When chalcopyrite CdSnP2 [I-42d] (+3% biaxial strain in the (001) plane) is calculated with r2SCAN, the volume is 26.1 Å³/atom.
When GeTiO3 [I4/m, tetragonal] is calculated with SevenNet-0 (machine-learned potential) (remark: doubtful: it relaxed to a cell whose proportions differ from the given one's by over 8%), the volume is 15.7 Å³/atom.
We ran HSE06 on Sr2HfZrSb4 [P2/m, monoclinic] (at the lattice parameters of Ca2HfZrSb4) and found that its calculated band gap is 0.00 eV.
We ran LDA on RbBrCl2 [R-3m, rhombohedral] (biaxial ε_∥ = -2%, (0001) plane) and found that its hole mass (harmonic mean over directions) is 2.041 m_e, its energy relative to the unstrained cell is 3.614 meV/atom and its mean in-plane stress, positive in tension is -1.163 GPa.
When CoPdNi [Imm2, orthorhombic] is calculated with OFR2, the net magnetic moment is 0.95 μB/atom.
We ran r2SCAN+rVV10 on C4H16Cl4FeN2 [P2_1/c, monoclinic] (at 2 GPa) and found that its volume is 9.7 Å³/atom. In experiments on C4H16Cl4FeN2 (P21/c) at ambient pressure, the volume is 11.92 Å³/atom (173 K, diffraction).
We ran rev-vdW-DF2 on Sr2TeCl2 [P-3m1, trigonal] and found that its shear modulus (Hill average) is 17.06 GPa, its Young's modulus (Hill average) is 44.23 GPa, its elastic constant C11 is 54.76 GPa, its elastic constant C12 is 26.66 GPa and its elastic constant C13 is 28.48 GPa.
We ran HSEsol on LiFeBr2I2 [C2, monoclinic] (+1.5% biaxial strain in (001), no Poisson relaxation) and found that its net magnetic moment is 0.00 μB/atom.